herzenbergite (stannous sulfide), +2% equibiaxial strain in (100)
functional: r²SCAN
volume per atom: 26.1 Å³ per atom
lab value: unstrained SnS (Pnma): volume = 24.54 Å³/atom (diffraction)